DFT-PBE run on L1₀-ordered AuAg finished: density of states within about 0.4 eV of the Fermi energy = 0.279 states/eV per atom, direction-averaged Drude plasma frequency = 8.408 eV, bare in-plane plasma frequency ωp,ab = 8.555 eV, c-axis unscreened plasma energy = 8.107 eV, (ρλ)_avg over directions = 9.273 10⁻¹⁶ Ω m², basal-plane resistivity scaling figure of merit (ρ0λ) = 8.819 10⁻¹⁶ Ω m²; vs measured: Au0.5Ag0.5 (alloy, Fm-3m): plasma energy 9.02 eV (film, Drude term of a Drude plus two-critical-point model)
WC run on rhombohedral Al3PdHf2 (space group R-3m) finished: density of states within about 0.4 eV of the Fermi energy = 0.797 states/eV per atom
SCAN run on trigonal NbTaN (space group P3m1), Se_N center, 1-in-9 replacement finished: density of states within about 0.4 eV of the Fermi energy = 0.464 states/eV per atom
DFT-r2SCAN run on orthorhombic NiCo2RuSi8 (space group Pmmm) finished: density of states within about 0.4 eV of the Fermi energy = 0.305 states/eV per atom